Calculated properties

With DFT-PBEsol, we obtain for hexagonal Mn3Ge [P63/mmc] (+0.8% biaxial strain in the (0001) plane) a magnetic moment per atom of 1.11 Bohr magnetons per atom. As measured, unstrained Mn3Ge (D0_22, I4/mmm) has a saturation moment per atom of 0.23 μB (298 K, composition Mn3.4Ge).

Calculations on PbNi₃ [Pm3̄m, #221] (lattice parameters set to Pt₃Pb values) with revTPSS yield a magnetic moment per atom of 0.04 Bohr magnetons per atom.

With DFT-PBEsol, we obtain for CoFe₂Ir₆Zr₃ [C2/m, #12] a magnetic moment per atom of 0.32 Bohr magnetons per atom.

Calculations on RhCo₄ [I4/m, #87] ((001) biaxial strain, ε = -1%) with DFT-HSE06 yield a magnetic moment per atom of 1.77 Bohr magnetons per atom.

Calculations on ScGdO₂ [R3̄m, #166] (pressure: 4 GPa) with r²SCAN50 yield a magnetic moment per atom of 1.75 Bohr magnetons per atom.

Calculations on Cu2Sb-type AlMnGe ((110) biaxial strain, ε = -2%) with DFT-r2SCAN yield a magnetic moment per atom of 0.77 Bohr magnetons per atom. Measurements on unstrained AlMnGe (Cu2Sb type, P4/nmm) find a saturation moment per atom of 0.567 μB.

With HISS, we obtain for quaternary Heusler SnNiCoMn a magnetic moment per atom of 1.53 Bohr magnetons per atom. In experiments on it, the saturation moment per atom is 1.2 μB (5 K, magnetisation isotherm to 50 kOe).

Calculations on Heusler Co₂MnSi [Fm3̄m, #225] ((001) biaxial strain, ε = -0.5%) with PBEsol+SOC yield a magnetic moment per atom of 1.25 Bohr magnetons per atom. When unstrained Co2MnSi (Fm-3m) is measured, the saturation moment per atom is 1.27 μB (ground state).